DFT results

Crystal; Space group; Case; Theory; Remark; Result; measured
MgZn2O3; Cm; -; SevenNet-l3i5 (machine-learned potential); -; formation energy -1.83 eV per atom; -
CsPbCl2Br perovskite; P4/mmm; uniaxially strained by -3% along [100], zero transverse strain; DFT-PBE; -; "hole mass (harmonic mean over directions) 0.176 m_e; energy relative to the unstrained cell 6.211 meV/atom; uniaxial stress, positive in tension -1.752 GPa"; -
Pb2Si3C2Ge3; Imm2; -; DFT-PBE; -; volume 20.4 Å³ per atom; -
orthorhombic ordered Ca0.5Sr0.5TiO3; Amm2; -; DFT (r2SCAN); -; calculated band gap 2.51 eV; -
orthorhombic Hf3Nb5N8; Fmm2; -; MACE-MPA-0 (machine-learned potential); -; bulk modulus 326 GPa; -
rhombohedral Mg5In; R32; -; DFT-PBEsol; doubtful; density of states within about 0.2 eV of the Fermi level 0.429 states/eV per atom; -
cubic Pb4SiIBr3; P-43m; -; DFT-PBE; -; volume 42.4 Å³ per atom; -
monoclinic ordered PdNiGe0.5Si1.5; Pm; -; PET-OMat-S (machine-learned potential); -; lowest optical phonon at the zone centre (negative if imaginary) 97.51 cm⁻¹; -
TaCSi; P3212; -; DFT-PBEsol; -; volume 11.8 Å³ per atom; -
trigonal Pb2HgSTe2; P3m1; -; r2SCAN0; -; calculated smallest direct gap 2.127 eV; -
face-centered cubic niobium; -; -; optB86b-vdW; -; "density of states within about 0.2 eV of the Fermi level 1.547 states/eV per atom; mean Fermi velocity 4.845 10⁵ m/s"; -
cubic perovskite BTO; -; -; optB88-vdW; -; volume 13.1 Å³ per atom; volume = 13.61 Å³/atom (diffraction)
ZnPbO2; P4mm; +1.6% uniaxial strain along [110]; vdW-DF-cx; doubtful: it relaxed to a cell whose proportions differ from the given one's by over 8%; calculated band gap 1.33 eV; -
plattnerite (lead dioxide); -; -; PET-MAD-S 1.6 (machine-learned potential); -; lowest optical phonon at the zone centre (negative if imaginary) 29.06 cm⁻¹; -
rhombohedral Li3Zr2Ir3B; R3m; -0.75% axial strain in the [0001] direction; DFT-PBEsol; -; "lattice constant a 5.697 Å; lattice constant c 13.17 Å; density 10.64 g/cm³; mean distance to the nearest neighbour 2.219 Å; shortest distance from Zr to its first shell of neighbours 2.600 Å; longest distance from Zr to its first shell of neighbours 2.907 Å"; -
monoclinic ordered Mg0.25Cd0.25Zn0.5Te; Cm; +0.75% biaxial strain parallel to (001); DFT-PBE; -; mean electron effective mass 0.09 electron masses; -